DFT results

According to DFT (r2SCAN), Sc2OSe2 (space group C2/m) has a volume per atom of 20.3 Å3/atom. At the r2SCAN+U level, ilinskite (NaCu5O2(SeO3)2Cl3) shows a volume per atom of 15.8 Å3/atom. At the hybrid DFT (HSE06) level, LiMgAlMo3O12 (space group R-3) shows a volume per atom of 14.8 Å3/atom. According to DFT-PBEsol, tetragonal tungsten monoboride has a volume per atom of 10.3 Å3/atom. Experimentally, WB (I41/amd) has a volume of 10.27 Å³/atom (diffraction). According to DFT (r2SCAN), Fe5Ga2Si (space group P4/mmm) has a volume per atom of 12.1 Å3/atom. At the PBE0 level, Ba3Sc4O9 (space group R-3m) shows a volume per atom of 14.3 Å3/atom. At the DFT (r2SCAN) level, YMn2Pd9 (space group P4/mmm) shows a volume per atom of 15.6 Å3/atom. At the DFT (r2SCAN) level, Y4BiS2 (space group Cmcm) shows a volume per atom of 25.2 Å3/atom. At the DFT (r2SCAN) level, Ta3SnC (space group Cmcm) shows a volume per atom of 16.1 Å3/atom. At the DFT (r2SCAN) level, beta-MgMoO4 (space group C2/m) shows a volume per atom of 13.4 Å3/atom. When MgMoO4 (C2/m) is measured, the volume is 13.23 Å³/atom (293 K, diffraction). According to DFT (r2SCAN), Hf4GaC3 (space group P6_3/mmc) has a volume per atom of 14.4 Å3/atom. According to r2SCAN+rVV10, Sr2Bi2S5 (space group P-3m1) has a volume per atom of 26.6 Å3/atom.